Calculated properties

Formula & Space group & System & Theory & Remark & Result & observed \\
\hline
ordered Ga$_{0.75}$Al$_{0.25}$Sb$_{0.5}$As$_{0.5}$ & Pmm2 & - & DFT-r2SCAN & - & lattice parameter a 4.188 Å; cell parameter along the b axis 8.376 Å; unit-cell parameter c 11.78 Å & - \\
AlIn2GaO6 & R3 & - & DFT-PBE & doubtful: it includes the strain energy of another functional's geometry & ΔH$_{f}$ -1.87 eV atom⁻¹ & - \\
Y$_{2}$BiNbO$_{7}$ & Imma & - & SevenNet-l3i5+D3(BJ) (machine-learned potential) & - & ΔH$_{f}$ -2.75 eV atom⁻¹ & - \\
ordered In$_{0.8}$Al$_{0.2}$P$_{0.6}$Sb$_{0.4}$ (11$\bar{2}$0) & R3m & slab thickness = 6.4 Å & DFT-PBEsol & - & mean nearest-neighbour distance 2.537 Å; extent of the slab's atomic coordinates along the surface normal 5.262 Å; minimum interatomic distance 2.316 Å & - \\
ZrGa3 & I4/mmm & (100) surface, 7.7 Å film & DFT-PBEsol & - & E$_{surf}$ 1.72 J m⁻² & - \\
B20 nickel monosilicide (110) & P2$_{1}$3 & slab thickness = 9.5 Å & r2SCAN+rVV10 & doubtful: it includes the strain energy of another functional's geometry & E$_{surf}$ 1.35 J m⁻² & - \\
hawleyite (cadmium(II) sulfide) & - & - & PET-OMAD-S+D3(BJ) (machine-learned potential) & - & v$_{L}$ (polycrystal) 4.136 km s⁻¹; v$_{t}$ (polycrystal) 1.761 km s⁻¹; Debye temperature from elastic wave velocities 205.3 K & CdS (P63mc): longitudinal speed of sound 4.5 km/s (300 K), transverse speed of sound 1.79 km/s, Debye temperature 215 K (from elastic constants, low-temperature limit, T = 0) \\
magnesium tin nitride (11$\bar{2}$0) & P3m1 & slab thickness = 8.6 Å & HSE03 & - & VBM depth below vacuum 5.63 eV & - \\
2H-WTe2 & P63/mmc & sheet, 2 layers & rVV10 & - & VBM depth below vacuum 4.79 eV & - \\
InGa$_{2}$N$_{3}$ & P6$_{3}$mc & $\mathrm{C_{N}}$ (next to 4 Ga), x_C = 16.7% & DFT-PBEsol & - & lattice parameter a 3.292 Å; unit-cell parameter c 16.48 Å; mean distance between the dopant and its 4 nearest neighbours 2.029 Å; volume change per atom 1.537 % & - \\
InAl3N4 & P3m1 & (11-20) surface, 6.4 Å film & DFT-PBEsol & - & electron affinity χ 3.98 eV & - \\
ordered AlP$_{0.5}$As$_{0.5}$ & Cm & $\mathrm{V_{As}}$[0] (site 3 of 3), pure-element reservoirs, 48-atom supercell & DFT-PBEsol & - & defect formation enthalpy ΔH$_{f}$ 3.81 eV & - \\
ZnSnPAs & R3m & - & PET-OMAD-S (machine-learned potential) & - & G$_{Hill}$ 28.03 GPa; Hill-averaged Young's modulus 73.10 GPa; C11 107.5 GPa; C12 50.24 GPa; C13 34.48 GPa; C33 106.6 GPa & - \\
Sc$_{2}$InN$_{3}$ (10$\bar{1}$0) & P$\bar{3}$m1 & slab thickness = 11.2 Å & rev-vdW-DF2 & - & electron affinity χ 3.74 eV & - \\
W$_{2}$Ta & P$\bar{3}$m1 & - & DFT-PBEsol & - & mean density of states in a window of roughly ±0.2 eV centred on E$_{F}$ 0.446 states/eV per atom; average band velocity magnitude at E$_{F}$ 7.235 10⁵ m/s & - \\
ordered ZnSe$_{0.5}$S$_{0.5}$ (11$\bar{2}$0) & P3m1 & slab thickness = 3.9 Å & DFT-PBE & doubtful: it includes the strain energy of another functional's geometry & E$_{surf}$ 0.35 J m⁻² & - \\
SnSi$_{2}$Ge$_{3}$ & P3m1 & - & DFT-PBEsol & - & ΔH$_{f}$ 0.07 eV atom⁻¹ & - \\
CoPt$_{3}$Ni$_{2}$ & P4/mmm & - & PET-OMat-S (machine-learned potential) & - & G$_{Hill}$ 88.73 GPa; Hill-averaged Young's modulus 231.1 GPa; C11 349.1 GPa; C12 106.2 GPa; C13 149.6 GPa; C33 253.2 GPa & - \\
rhombohedral BaTiO3 & R3m & - & revPBE & - & atomic volume 13.9 Å^3/atom & volume 12.84 Å³/atom (diffraction) \\
L12 MnPt$_{3}$ (111) & - & slab thickness = 4.5 Å & DFT-PBEsol & doubtful & DOS spin polarization near E$_{F}$ 3.20 % & - \\
Ru3Al & Fm-3m & neutral Ru vacancy (next to 8 Ru), 32-atom cell & DFT (LDA) & - & mean outward displacement of first-shell atoms from the defect site 0.004 Å; max. displacement of host atoms 0.048 Å & - \\
TiWMoC$_{2}$ & R3m & $\mathrm{H_{i}}$[0], 35 atoms per supercell & DFT-r2SCAN & - & mean density of states in a window of roughly ±0.4 eV centred on E$_{F}$ 0.541 states/eV per atom & - \\
ScVAs$_{2}$Br$_{2}$ & Pm & ultrathin sheet, 2 layers thick & DFT (LDA) & doubtful & electron affinity χ 5.20 eV & - \\
Sn$_{5}$Si & P$\bar{3}$m1 & $\mathrm{Cu_{i}}$[0], 36 atoms per supercell & DFT-PBEsol & doubtful & total spin moment m$_{s}$ of the cell 0.231 Bohr magnetons; largest atomic spin magnetic moment 0.016 Bohr magnetons & - \\
rock-salt silver(I) chloride (001) & - & slab thickness = 5.4 Å & r2SCAN+rVV10 & - & electron affinity χ 4.19 eV & AgCl (Fm-3m): electron affinity 3 eV \\
ordered In$_{0.5}$Ga$_{0.5}$Sb (010) & Cm & slab thickness = 5.7 Å & PET-OMat-S (machine-learned potential) & - & E$_{surf}$ 0.16 J m⁻² & - \\
Bi4Se5S & Pm & - & SevenNet-l3i5+D3(BJ) (machine-learned potential) & - & G$_{Hill}$ 15.10 GPa; Hill-averaged Young's modulus 39.02 GPa; Bi$_{2}$Se$_{3}$–Bi$_{2}$S$_{3}$ mixing energy (R$\bar{3}$m endmembers as reference) 6.557 meV/atom & - \\
WCoCuAl (110) & P4mm & slab thickness = 3.9 Å & DFT-PBEsol & - & mean nearest-neighbour distance 2.396 Å; extent of the slab's atomic coordinates along the surface normal 3.079 Å; minimum interatomic distance 2.349 Å & - \\
Ti$_{2}$GaC MAX phase & - & $\mathrm{B_{C}}$, x_B = 12.5% & DFT-PBEsol & - & mean density of states in a window of roughly ±0.4 eV centred on E$_{F}$ 0.410 states/eV per atom & - \\
theta-aluminium oxide (001) & C2/m & slab thickness = 11.0 Å & DFT-PBE & - & E$_{surf}$ 1.41 J m⁻² & Al2O3 (phase not stated): mean surface energy 0.905 J/m² (polycrystal) \\
beta-germanium(IV) nitride & - & $\mathrm{V_{Ge}}$[0], 28 atoms per supercell & DFT-PBEsol & - & mean outward displacement of first-shell atoms from the defect site 0.005 Å; max. displacement of host atoms 0.372 Å & - \\
titanium diantimonide & I4/mcm & $\mathrm{Sb_{Ti}}$[0], 24 atoms per supercell & DFT-r2SCAN & - & mean density of states in a window of roughly ±0.4 eV centred on E$_{F}$ 0.422 states/eV per atom & - \\